1. orthorhombic ordered Ge0.25Si0.75O2 (space group Pmmm): SevenNet-l3i5 (machine-learned potential) volume 8.4 Å³/atom
2. rhombohedral ordered PbSe0.5Te0.5 (space group R-3m), external pressure of 0.5 GPa: GFN1-xTB (tight binding) volume 27.8 Å³/atom
3. monoclinic IrOsSe4 (space group P2/m), external pressure of 1 GPa: rVV10 volume 20.8 Å³/atom
4. Li6Fe5NiO12 (space group C2/m): PBE+U volume 9.4 Å³/atom
5. inverse perovskite PbSr3O: WC volume 26.9 Å³/atom; vs measured: volume = 27.32 Å³/atom (diffraction)
6. Ga2TeS (space group R-3m): MACE-MPA-0 (machine-learned potential) volume 22.5 Å³/atom
7. tetragonal Al4Sr (space group I4/mmm), -0.8% equibiaxial strain in (100): DFT-LDA volume 21.0 Å³/atom
8. tetragonal TiCa2SiO6 (space group P4/mmm), ordered P4/mmm structure with 67% unlike-atom pairs: DFT (PBE) volume 10.5 Å³/atom; vs measured: TiCa2SiO6 (Fm-3m): volume = 10.17 Å³/atom (diffraction)
9. tetragonal AgHf2 (space group I4/mmm), +1.5% equibiaxial strain in (001): CHGNet 0.3.0 (machine-learned potential) (remark: doubtful: it relaxed to a cell whose proportions differ from the given one's by over 8%) volume 20.6 Å³/atom
10. monoclinic PbSi5C3Ge3 (space group Cm): DFT (PBEsol) volume 16.1 Å³/atom
11. rhombohedral SnZn2GeO6 (space group R3), +1.6% equibiaxial strain in (10-10): DFT (PBEsol) volume 10.6 Å³/atom
12. L21 AlFe2Mn: PET-OMat-S (machine-learned potential) (remark: not the ground state) volume 11.5 Å³/atom
13. orthorhombic WSnO5 (space group Pmn21), -3% equibiaxial strain in (010): DFT (PBEsol) volume 13.4 Å³/atom
14. cubic GaP: PET-OMat-S (machine-learned potential) volume 20.9 Å³/atom; vs measured: volume = 20.24 Å³/atom (diffraction)
15. orthorhombic ordered Ta0.5Nb0.5Al3 (space group Cmmm), -2.25% equibiaxial strain in (010): MACE-MPA-0 (machine-learned potential) volume 14.8 Å³/atom
16. orthorhombic Al2KRbF8 (space group Cmmm): rVV10 volume 13.6 Å³/atom
17. trigonal PtMo2TiS8 (space group P3m1), +1% equibiaxial strain in (0001): PBE+D3(BJ) volume 18.0 Å³/atom
18. cubic RhRu3 (space group Pm-3m), +2% equibiaxial strain in (110): DFT (PBE) volume 14.3 Å³/atom
19. tetragonal TaLuO4 (space group P-4m2): MACE-MPA-0 (machine-learned potential) volume 11.2 Å³/atom; vs measured: TaLuO4 (P2/c): volume = 11.92 Å³/atom (diffraction)
20. trigonal Ba3SeTe2 (space group P3m1), ordered P3m1 structure with 12% unlike-atom pairs: PET-OMat-S (machine-learned potential) volume 42.2 Å³/atom
21. tetragonal HfSiSe4 (space group P-4m2): PW91 volume 23.3 Å³/atom
22. orthorhombic ordered PbTe0.5S0.5 (space group Fmmm), external pressure of 4 GPa: DFT (PBEsol) volume 25.4 Å³/atom
23. trigonal GeC (space group P3m1), -3% equibiaxial strain in (0001): DFT (PBEsol) volume 11.3 Å³/atom
24. tetragonal FeMn (space group P4/mmm): DFT (PBE) (remark: doubtful) volume 10.6 Å³/atom
25. monoclinic ordered GeS0.5Te0.5 (space group Cm), -1% equibiaxial strain in (001): SevenNet-0 (machine-learned potential) volume 25.8 Å³/atom
26. monoclinic NiPd3GeSi3 (space group Pm): PET-OMat-S (machine-learned potential) volume 14.8 Å³/atom
27. PtPd2NiSi4 (space group Pm), +1% biaxial strain in the (001) plane: MACE-MPA-0 (machine-learned potential) volume 14.4 Å³/atom
28. rhombohedral FeMn2Te3 (space group R-3c): DFT (PBEsol) volume 19.0 Å³/atom
29. cubic TiCaO3 (space group Pm-3m): PBEsol+U volume 11.6 Å³/atom; vs measured: TiCaO3 (Pnma): volume = 11.18 Å³/atom (298 K, diffraction)
30. HgCdSe2 (space group P3m1): PBEsol+D3(BJ) volume 27.8 Å³/atom
31. monoclinic ordered WS1.5Se0.5 (space group P2/m): GFN1-xTB (tight binding) (remark: doubtful: it relaxed to a cell whose proportions differ from the given one's by over 8%) volume 17.5 Å³/atom
32. rhombohedral InP (space group R-3m): DFT-LDA volume 24.8 Å³/atom; vs measured: InP (F-43m): volume = 25.03 Å³/atom (diffraction)